First-principles data

## NiTeS (C2/m)
r²SCAN results
average volume per atom: 19.4 A^3/atom

## Ba2GeS4 (Pnma)
r2SCAN+rVV10 results
density ρ: 4.20 g/cc
energy relative to competing phases: 15 meV per atom
crystal binding energy relative to isolated atoms: 4.70 eV per atom
lab value: density 4.185 g/cm³ (orthorhombic, calculated from X-ray cell)

## VCrBeB2 (P4_2/mnm, #136)
r²SCAN results
density ρ: 5.10 g/cc
energy relative to competing phases: 124 meV per atom
crystal binding energy relative to isolated atoms: 5.34 eV per atom
Fermi-level density of states: 0.40 per eV per atom

## Zr2Ni3As2Te (I-4m2)
r²SCAN results
average volume per atom: 18.7 A^3/atom

## KAl(CO3)2 (R-3c, #167)
r2SCAN+rVV10 results
calculated bandgap: 5.47 eV

## TiSnO3 (R-3, #148)
r2SCAN+U results
density ρ: 4.41 g/cc
energy relative to competing phases: 13 meV per atom

## In2Cr3O12 (C2, #5), spin-unpolarized
PBE results
average volume per atom: 21.2 A^3/atom

## CaBe2N2 (I4/mcm, #140)
HSEsol results
average volume per atom: 10.2 A^3/atom
lab value: volume 10.64 Å³/atom (diffraction)

## Tl2CdSiTe4 (I-42m)
HSEsol results
calculated smallest direct gap: 0.93 eV
calculated Eg^SOC: 0.70 eV
density ρ: 7.17 g/cc
energy relative to competing phases: -14 meV per atom
lab value: density 7.075 g/cm³ (tetragonal, X-ray density)

## MnVBr4 (P2_1/c, #14)
r2SCAN+U results
average volume per atom: 26.4 A^3/atom

## tetragonal perovskite PbVO3
r2SCAN+U+rVV10 results
density ρ: 7.69 g/cc
energy relative to competing phases: 1 meV per atom

## NaSnAs (P6_3mc, #186)
PBE results
density ρ: 4.13 g/cc
energy relative to competing phases: 30 meV per atom
crystal binding energy relative to isolated atoms: 2.71 eV per atom

## CaCdSi2O4(OH)4 (P1, #1)
r2SCAN+rVV10 results
magnetization M: 0.00 μ_B/atom

## TlBiTe2 (R-3m, #166), spin-unpolarized
r2SCAN+rVV10 results
average volume per atom: 34.7 A^3/atom

## ScHfTi2N5 (Cm, #8)
r²SCAN results
energy relative to competing phases: 29 meV per atom

## Sr2Fe3O4Cl2 (I4/mmm)
r2SCAN+U results
density ρ: 3.89 g/cc
energy relative to competing phases: 84 meV per atom

## CsNbN2 (I-42d, #122)
PBE results
average volume per atom: 21.7 A^3/atom

## Rb2ZnO2 (I4/mmm, #139)
PBE results
density ρ: 3.68 g/cc
energy relative to competing phases: -103 meV per atom
crystal binding energy relative to isolated atoms: 3.05 eV per atom

## Ca2Fe2O5 (C2)
r2SCAN+U+rVV10 results
density ρ: 3.78 g/cc
energy relative to competing phases: 116 meV per atom
lab value: Ca2Fe2O5 (Pnma): density 4 g/cm³

## CuZn2GaTe4 (I-42m, #121), pair: Cu Zn
a learned potential results
lowest two-atom swap energy from a machine-learned potential: 0.25 eV
ML-potential energy of the most stable other small-cell ordering relative to this one: 2 meV per atom

## TlC7F (P3)
r2SCAN+rVV10 results
density ρ: 4.85 g/cc
energy relative to competing phases: 29 meV per atom
crystal binding energy relative to isolated atoms: 6.75 eV per atom

## TcSb (Pnma)
r²SCAN results
bulk modulus: 150 GPa

## Gd2AuScO6 (P-1, #2)
r²SCAN results
magnetization M: 0.00 μ_B/atom

## EuPo (Fm-3m, #225)
r2SCAN+rVV10 results
average volume per atom: 37.1 A^3/atom
lab value: volume 37.93 Å³/atom (diffraction)

## layered perovskite K2NiF4
r2SCAN+rVV10 results
heat of formation: -2.77 eV per atom

## Ti4VO5 (C2/m, #12), spin-unpolarized
r²SCAN results
average volume per atom: 10.5 A^3/atom

## GeSbI2 (P-3m1, #164)
r2SCAN+rVV10 results
density ρ: 5.24 g/cc
energy relative to competing phases: 41 meV per atom
crystal binding energy relative to isolated atoms: 2.65 eV per atom

## tolbachite (CuCl2) (C2/m)
r2SCAN+D4 results
magnetization M: 0.00 μ_B/atom

## ZnCr2O2Cl4 (C2/m, #12)
r2SCAN+rVV10 results
remark: the magnetic order is undecided
largest atomic magnetic moment: 2.42 μB
magnetic polarization J: 0.41 T
min(E_non-FM) − EFM: 0.0 meV per magnetic atom

## Na2CuInBr6 (R3, #146)
r2SCAN+rVV10 results
heat of formation: -1.16 eV per atom

## BaGaGeBi (I4/mmm, #139)
PBE results
heat of formation: -0.47 eV per atom

## CsTlSnTe3 (Cmcm)
PBE results
magnetization M: 0.00 μ_B/atom